First-principles data

cubic Ca3Pb [Pm-3m, cubic], uniaxial [001] strain of +0.8% / PBE / average volume per atom 32.9 Å³/atom
cubic CoTi [Pm-3m, cubic] / PBE (remark: doubtful: the run may have ended in a false, metastable or unconverged electronic or spin state) / magnetic moment per atom 0.00 Bohr magnetons per atom
tetragonal Li3Zn [I4/mmm, tetragonal] / PBEsol / D(E) averaged from about 0.2 eV below to about 0.2 eV above EF 0.390 states/eV per atom / Fermi-surface average of vF 8.225 10⁵ m/s
monoclinic CdCuW2O8 [P2, monoclinic] / SevenNet-0 (machine-learned potential) (remark: without LO-TO splitting) / highest phonon wavenumber at q = 0 (without LO–TO splitting) 850 1/cm
tetragonal ordered AlP0.8As0.2 [I-4, tetragonal], (001) in-plane biaxial strain of -3% / GFN1-xTB (tight binding) / average volume per atom 20.8 Å³/atom
ZrO2 [P42/nmc], at 2 GPa / PET-OMAD-S (machine-learned potential) / average volume per atom 11.0 Å³/atom; vs observed: ZrO2 (P42/nmc) at ambient pressure: volume 11.13 Å³/atom (diffraction)
monoclinic ZrMoN2 [C2/m, monoclinic], (001) in-plane biaxial strain of +0.8% / LDA / theoretical E_gap 0.00 eV
tetragonal TiTaW2Mo4 [P4/mmm, tetragonal], (001) in-plane biaxial strain of +2.25% / PBEsol / strain perpendicular to the (001) plane -1.509 %
HgSnSeTe [P-6m2] / r²SCAN+rVV10 / average volume per atom 32.3 Å³/atom
tetragonal MoGeSi [I4mm, tetragonal], (001) in-plane biaxial strain of +1.6% / RPBE / average volume per atom 15.2 Å³/atom
MgZn7S8 [P3m1], +2% biaxial strain in the (0001) plane / PBE / theoretical E_gap 2.04 eV
monoclinic ordered GeSn1.5Si0.5N4 [Pm, monoclinic] / r2SCAN / electron band mass 0.21 m_0